Calculated properties

compound, space group, system, functional, result, experiment
Cu2Au2Sn5, R3m, -, r²SCAN+rVV10, density 9.69 g/cm3; E_compound − E_competing phases 40 meV/atom; atomisation energy per atom 3.74 eV atom⁻¹; density of states at the Fermi level 0.40 per eV per atom, -
Mg2Ga2H, #38, -, DFT (r2SCAN), ΔE_f -0.03 eV atom⁻¹, -
CaSn, #63, -, DFT (r2SCAN), second-highest principal plasma energy divided by the highest 0.96, -
BaZnI4, #88, -, r²SCAN+rVV10, total magnetic moment per atom 0.00 Bohr magnetons per atom, -
ScZrN2, #141, -, DFT (r2SCAN), ρ_ph(300 K) along the best-conducting direction (r2SCAN) 11.91 uOhm cm; r2SCAN electrical resistivity anisotropy ratio (max/min) 1.37; phonon-limited resistivity at 77 K from the Ziman formula (r2SCAN) 0.67 uOhm cm; phonon-limited temperature coefficient of resistivity α (300 K) 0.48 % per K; Drude relaxation time at room temperature (r2SCAN) 9.5 fs; Drude plasma frequency calculated with r2SCAN 6.28 eV, -
Bi2ZnPdO6, #146, -, DFT (r2SCAN), mean atomic volume 12.7 Å³ per atom, -
TiSnO4, Pnc2, -, "r²SCAN, of the electrons alone, at long wavelengths", RI 2.252; birefringence Δn 0.125, -
Ga4SeS3, #156, -, r²SCAN+rVV10, density 4.22 g/cm3; E_compound − E_competing phases 16 meV/atom; atomisation energy per atom 3.74 eV atom⁻¹, -
CaGa2Al2, #139, element: Ca, "PET-MAD, harmonic (on a structure that the potential relaxed and DFT didn't)", "frequency of the softest zone-centre optic mode with a machine-learning interatomic potential (negative when imaginary) 66 cm^-1; maximum phonon frequency at Γ from a machine-learned interatomic potential (no NAC) 301 cm^-1; lowest vibrational wavenumber among modes that double the unit cell (machine-learned force field, negative when imaginary) 51 cm^-1; largest imaginary phonon frequency from a machine-learning potential (given as negative, 0 if none) 0 cm^-1; phonon ω_max (MLIP) 311 cm^-1; MLIP-predicted mean phonon wavenumber 184 cm^-1", -
Ti2VB4, #44, -, "phonons alone in r²SCAN, at 300 K", electron mean free path λ at room temperature (r2SCAN) 11.7 nm, -
thorium diarsenide, #62, -, r²SCAN+rVV10, ΔE_f -1.24 eV atom⁻¹, -
beta-tellurium(IV) oxide, #61, -, r²SCAN+D4, lowest zone-center optical phonon frequency 28 cm^-1; highest phonon frequency at Γ with the non-analytical term correction 776 cm^-1; smallest eigenvalue of the total (electronic + ionic) static dielectric tensor 7.90, -
AgSb2Se3Cl, #12, -, HSE06 with spin-orbit coupling, calculated E_gap 1.52 eV, -
rhombohedral lanthanum gallium oxide, #167, -, hybrid DFT (HSE06), calculated minimum direct band gap 5.62 eV; density 7.26 g/cm3; E_compound − E_competing phases 12 meV/atom, "LaGaO3 (orthorhombic perovskite, Pnma): band gap = 4.4 eV; LaGaO3 (perovskite, Pnma): density = 7.208 g/cm³ (from unit-cell volume)"
Si4OCl4, #38, -, r²SCAN+D4, interchain E_b 95 meV/Å, -
ZnThN2, R-3m, -, DFT (r2SCAN), density 7.41 g/cm3; E_compound − E_competing phases -38 meV/atom; atomisation energy per atom 5.37 eV atom⁻¹, -
Cs2TeSe2, Imm2, start: r²SCAN, GW (G₀W₀@r²SCAN), calculated E_gap 1.86 eV, -
PbBiPo, #129, -, DFT (r2SCAN), ΔE_f -0.13 eV atom⁻¹, -
Ag2BaGeSe4, I222, -, hybrid DFT (HSE06), calculated minimum direct band gap 1.02 eV, "band gap = 1.57 eV (298 K, diffuse reflectance)"
TaNbRe2, #225, -, "phonons alone in r²SCAN, at 300 K", electron mean free path λ at room temperature (r2SCAN) 44.3 nm, -
K5BiMoO4, #111, -, DFT (r2SCAN), density 2.85 g/cm3; E_compound − E_competing phases 47 meV/atom; atomisation energy per atom 3.73 eV atom⁻¹, -
Ba2CaHg, #123, -, "r²SCAN, from the optical spectrum", Drude plasma energy ħω_p 3.16 eV, -
cuprous bromide-IV, -, -, r²SCAN+rVV10, density 5.58 g/cm3; E_compound − E_competing phases 51 meV/atom; atomisation energy per atom 3.11 eV atom⁻¹, "CuBr (F-43m): cohesive energy = 133 kcal/mol, or 2.88 eV per atom; CuBr (zincblende, F-43m): density = 5.17 g/cm³"
tin monotelluride, #62, -, vdW-DF-cx, ΔE_f -0.26 eV atom⁻¹, "SnTe (Fm-3m): formation enthalpy = -61.9 kJ/mol, or -0.321 eV/atom (298.15 K)"
LiUO2(BO3), #2, -, r²SCAN+rVV10, mean atomic volume 12.9 Å³ per atom, LiUO2(BO3) (P21/c): volume = 12.58 Å³/atom (diffraction)
barium titanium oxide, #36, -, hybrid DFT (HSE06), calculated E_gap 3.70 eV, "BaTiO3 (tetragonal, P4mm): band gap = 3.2 eV"
LiRuGa2, #123, -, DFT (PBEsol), ΔE_f -0.38 eV atom⁻¹, -
Nb3O2Cl5, Pnnm, -, hybrid DFT (HSE06), calculated minimum direct band gap 1.77 eV, -
NaAu2Bi, #191, -, r²SCAN+rVV10, total magnetic moment per atom 0.00 Bohr magnetons per atom, -
Mg2Pd2Sn, #166, -, "r²SCAN, from the optical spectrum", Drude plasma energy ħω_p 6.78 eV, -
NbAsS, #71, -, DFT (r2SCAN), mean atomic volume 17.6 Å³ per atom, -
glaserite tripotassium sodium disulfate, -, -, DFT (r2SCAN), total magnetic moment per atom 0.00 Bohr magnetons per atom, -